Computed values

We ran r²SCAN+rVV10 on CO₂ (carbon dioxide) (space group P4₂/mnm, No. 136) (at p = 4 GPa) and found that its elastic modulus C33 is 53.96 GPa, its elastic modulus C44 is 22.02 GPa and its ν_H is 0.344. Experimentally, CO2 (Pa-3) at ambient pressure has a Poisson's ratio of 0.26 (80 K).
We ran LDA (VWN) on Y2CoNi4Si3 (space group P-4m2) and found that its DOS within ~0.2 eV of E_F is 0.863 states/eV per atom, its electron spin polarization in an energy window around E_F is -21.53 % and its largest on-site spin moment is 1.390 μB.
When Ti₂ZrGeO₈ (space group Cm, No. 8) (at p = 5 GPa) is calculated with r2SCAN, the conduction-band effective mass is 1.15 mₑ.
When Fe₄PdCo₂ (space group I4mm, No. 107) (+0.8% biaxial strain parallel to (110)) is calculated with r2SCAN, the net spin moment is 2.19 μB per atom.
When FeMn₂Ba₃O₉ (space group P3m1, No. 156) (+1.5% biaxial strain parallel to (0001)) is calculated with PBEsol, the average volume per atom is 12.1 Å³ per atom.
We ran rev-vdW-DF2 on InAlS2Se (space group Cmc21) (+3% biaxial strain in the (010) plane) and found that its conduction-band effective mass is 0.18 mₑ.
We ran HISS on PdNi5B2 (space group Immm) and found that its calculated electronic band gap is 0.00 eV.
We ran r2SCAN on NbMoSi3C5 (space group P3m1) and found that its average volume per atom is 11.6 Å³ per atom.